First-principles data

Task: estimate the r²SCAN result for Cl2 O2 Tl1 Y1 in Pmmn.
Answer: cell volume per atom 20 Å³/atom

Task: estimate the r2SCAN+U result for O2 V1 in Fd-3m.
Answer: cell volume per atom 23 Å³/atom
Measurements on O2 V1 (P21/c) find a volume of 9.79 Å³/atom (diffraction).

Task: estimate the r2SCAN+rVV10 result for F3 Hg3 O2 Tl1 in Pc.
Answer: cell volume per atom 16 Å³/atom

Task: estimate the r2SCANh result for Hf7 O20 Sn3 in Pc.
Answer: cell volume per atom 12 Å³/atom

Task: estimate the r2SCAN+rVV10 result for Be1 Bi1 Cl5 in P21/c.
Answer: cell volume per atom 26 Å³/atom

Task: estimate the r²SCAN result for Cs1 Ga1 S3 Zn1 in P2221.
Answer: cell volume per atom 24 Å³/atom

Task: estimate the r2SCAN+rVV10 result for La2 Pb1 Pt2 in P4/mbm.
Answer: cell volume per atom 25 Å³/atom

Task: estimate the HSE result for Bi2 F2 Hf1 O4 in I4/mmm.
Answer: cell volume per atom 13 Å³/atom

Task: estimate the r2SCAN+rVV10 result for Mg2 S4 Si1 in I-42m.
Answer: cell volume per atom 23 Å³/atom

Q: What does r²SCAN give for Be2 H7 La1 in Pa-3?
A: The cell volume per atom is 9 Å³/atom.

Q: What does r²SCAN give for Al1 Si2 Yb2 in P4/mbm?
A: The cell volume per atom is 20 Å³/atom.
Experimentally, it has a volume of 19.34 Å³/atom (diffraction).

Task: estimate the r²SCAN result for Cl2 Cu1 in C2/c.
Answer: cell volume per atom 22 Å³/atom
Experimentally, Cl2 Cu1 (C2/m) has a volume of 21.92 Å³/atom (diffraction).